Simulation summary

crystal & space group & case & functional & remark & V/N [Å³/atom] & expt. \\
\hline
Ba$_{2}$CaV$_{2}$O$_{8}$ & R$\bar{3}$m & - & DFT (r2SCAN) & - & 15.0 & - \\
manganese gold nitride (Mn3AuN) & #115 & - & DFT (PBEsol) & - & 11.6 & - \\
MoNi$_{2}$ & P6/mmm & - & DFT-LDA & - & 11.6 & - \\
InAl4P4Sb & R3m & -3% uniaxial strain along [11-20] & PET-OMat-S (machine-learned potential) & - & 23.2 & - \\
Rb$_{2}$MnGeS$_{4}$ & I$\bar{4}$2m & - & SevenNet-l3i5 (machine-learned potential) & - & 27.0 & - \\
MnAu$_{4}$ & C2/m & - & BEEF-vdW & not the ground state & 18.1 & - \\
RuCuBi$_{2}$O$_{6}$ & R3 & external pressure of 4 GPa & DFT-LDA & not the ground state; doubtful & 11.5 & - \\
Fe$_{3}$Al$_{2}$Si & P4/mmm & - & DFT (PBEsol) & doubtful: it relaxed to a cell whose proportions differ from the given one's by over 8% & 11.0 & - \\
K$_{2}$Ag$_{2}$ThS$_{4}$ & C2/m & - & r2SCAN+D4+SOC & - & 24.8 & - \\
Ir$_{4}$Pt & I4/m & - & AM05 & - & 14.1 & - \\
HgCd$_{4}$STe$_{4}$ & R3m & (0001) in-plane biaxial strain of -0.8% & MACE-MPA-0 (machine-learned potential) & - & 34.3 & - \\
CaTaIr$_{2}$Al & I$\bar{4}$m2 & - & SOGGA11 & - & 19.9 & - \\
Au$_{2}$ZnSiS$_{2}$Se$_{2}$ & C2 & - & vdW-DF3-opt2 & - & 22.1 & - \\
zinc-blende BP & F-43m & - & DFT-LDA & - & 11.3 & volume = 11.77 Å³/atom (diffraction) \\
InGaTe$_{2}$ & R$\bar{3}$m & - & hybrid DFT (HSE06) & - & 27.7 & - \\
Sn2Zn2S3Se & P3m1 & - & DFT-LDA & - & 24.8 & - \\